Simulation summary

Task: estimate the DFT-r2SCAN result for Cd2Zn2SeTe3 (Cm).
Answer: hole mass (harmonic mean over directions) 0.228 m_e

Task: estimate the DFT-HSE06 result for discandium carbide (P-3m1) (-0.5% biaxial strain in the (0001) plane) (remark: without LO-TO splitting).
Answer: highest zone-center phonon 483 cm-1

Q: What does vdW-DF3-opt1 give for K2Zn2PAs (P-6m2)?
A: The calculated smallest direct gap is 0.560 eV.

Q: What does DFT-r2SCAN give for TiMoGe2Si2 (C2)?
A: The resistivity at 300 K is 53 μΩ cm.

Task: estimate the r²SCAN+SOC result for InSn (P4/mmm) (-2% uniaxial strain along [100]) (remark: doubtful: the k-mesh, or the interpolation on it, may be too coarse).
Answer: volume 27 Å³/atom

Task: estimate the DFT-r2SCAN result for ScMoSnN (P6_3mc).
Answer: density 7.315 g/cm³, mean distance to the nearest neighbour 2.342 Å, lattice constant a 3.237 Å, lattice constant c 13.69 Å and mean distance from the Mo site to its 3 nearest neighbours 2.165 Å

Task: estimate the DFT-r2SCAN result for Hf3O (R-3c).
Answer: density 13.36 g/cm³, mean distance to the nearest neighbour 2.242 Å, lattice constant a 5.573 Å and mean distance from the Hf site to its 2 nearest neighbours 2.242 Å

Task: estimate the DFT-PBEsol result for Ti2NbAl5 (I4/mmm).
Answer: elastic constant C33 204.6 GPa, elastic constant C44 110.4 GPa, Poisson's ratio (Hill average) 0.237, longitudinal speed of sound in a polycrystal 7.370 km/s, transverse speed of sound in a polycrystal 4.325 km/s and elastic Debye temperature 570.4 K

Task: estimate the DFT-HSE06 result for RbBrF2 (P6_3/mmc).
Answer: volume 28 Å³/atom

Task: estimate the PBEsol+SOC result for Hf2MnFeRu4 (I4/mmm).
Answer: magnetic moment 0.9 μB/atom

When CaAuGe (Pnma) is measured, the volume is 20.76 Å³/atom (diffraction).
Q: What does PET-OMat-S (machine-learned potential) give for CaAuGe (P-6m2)?
A: The volume is 22 Å³/atom.

Task: estimate the HSE06+BSE result for YSH (P-6m2).
Answer: refractive index at 589 nm with excitons 3.041

Q: What does MS-B86bl give for ScInAlN3 (P3m1) (at 4 GPa)?
A: The volume is 11 Å³/atom.

Task: estimate the DFT-PBEsol result for Ru2CoAl4 (R-3m) (+1% uniaxial strain along [11-20]).
Answer: volume 14 Å³/atom

Task: estimate the DFT-r2SCAN result for HfWPtS6 (P3m1).
Answer: density of states within about 0.2 eV of the Fermi level 0.171 states/eV per atom

Task: estimate the DFT-r2SCAN result for CdAl2Te4 (P4/nbm).
Answer: formation energy -0.4 eV/atom